rVV10 gives C₁₄H₁₄N₄S₄ [P1̄] a formation energy of 0.0 eV per atom.
MVS gives Pb7Bi2 [P-31m] (-1.6% biaxial strain in the (0001) plane) (remark: doubtful: the k-mesh, or the interpolation on it, may be too coarse) a density of states within about 0.2 eV of the Fermi level of 0.632 states/eV per atom.
LDA gives SiSe₂ [P3̄m1] a formation energy of -0.4 eV per atom. Experimentally, SiSe2 (Ibam) has a formation enthalpy of -180 kJ/mol (298 K, thermochemical tables).
LDA gives intermetallic Co₄CuAl₅ [R3̄m] ((0001) in-plane biaxial strain of +3%) a density of states within about 0.2 eV of the Fermi level of 0.591 states/eV per atom.
SevenNet-l3i5 (machine-learned potential) gives intermetallic Ni₂Pd₄Cu₃Al₃ [P3m1] a formation energy of -0.4 eV per atom.
r2SCAN predicts that TiRh4Al5 [P4/mmm] has a formation energy of -1.0 eV per atom.
optPBE-vdW predicts that the iron cadmium silicide FeCdSi₅ [Ama2] has a formation energy of 0.3 eV per atom.
PBEsol predicts that intermetallic RuNi₃Al₄ [P4/mmm] has an elastic constant C33 of 238.5 GPa, an elastic constant C44 of 127.8 GPa, a Poisson's ratio (Hill average) of 0.309, a longitudinal speed of sound in a polycrystal of 6.646 km/s, a transverse speed of sound in a polycrystal of 3.492 km/s and an elastic Debye temperature of 506.3 K.
PBEsol gives the silver indium manganese telluride AgInMnTe₂ [I4̄m2] a net magnetic moment of 0.0 μB per atom.
MACE-MPA-0+D3(BJ) (machine-learned potential) gives C₂H₈Cl₂N₄O₂Zn [P1̄] a volume of 12 Å³ per atom.
SCAN gives CuBr2 [I-42d] a density of states within about 0.2 eV of the Fermi level of 1.409 states/eV per atom.
PBEsol+D3(BJ) gives C₇H₇NO₂Se₄ [P2₁/c] a hole mass (harmonic mean over directions) of 2.558 m_e.
r2SCAN predicts that Ge₂Si₁₁C [Imm2] (pressure: 6 GPa) has a longest distance from Ge to its first shell of neighbours of 2.322 Å and a change in volume of -5.196 %.
PBEsol predicts that Mg₂Ti₄CN [P3̄m1] has a density of states within about 0.2 eV of the Fermi level of 0.707 states/eV per atom.
HSE06 predicts that Mg3BN3 [P4/mmm] (+1.5% uniaxial strain along [001]) has a calculated band gap of 1.5 eV.
LDA+U gives the vanadium oxide VO₂ [Fmm2] a net magnetic moment of 0.3 μB per atom.
rVV10 gives Bi₂GaSbTe₆ [Pm] (Pm site ordering, fraction of unlike pairs = 30%) a density of states within about 0.4 eV of the Fermi level of 0.335 states/eV per atom.
MACE-MPA-0 (machine-learned potential) gives the manganese iron germanide MnFeGe₂ [P4/mmm] a volume of 12 Å³ per atom.
PBEsol predicts that Sr₂FeAsO₆ [I4/m] (spin-polarized, FM) (remark: doubtful: the gap is so narrow that the bands may be inverted) has a mean electron effective mass of 0.59 electron masses.
r2SCAN gives intermetallic Nb₅Cr [Cmmm] ((001) in-plane biaxial strain of -2%) a longest distance from Nb to its first shell of neighbours of 3.354 Å and a strain normal to the (001) plane of 2.058 %.
PBEsol gives delafossite LaCuO₂ ((112̄0) in-plane biaxial strain of +1.5%) a volume of 18 Å³ per atom. In the lab, unstrained LaCuO2 (R-3m) shows a volume of 18.10 Å³/atom (diffraction).
TM gives VFeAs2 [Pmc21] (spins up-up-down-down) a net magnetic moment of 0.0 μB per atom.
LDA gives C₆H₈B₂O₄ [P1̄] ((010) in-plane biaxial strain of +2.4%) a mean electron effective mass of 1.63 electron masses.
rev-vdW-DF2 gives C₄Br₂F₆Te [C2/c] (pressure: 6 GPa) a calculated smallest direct gap of 2.193 eV.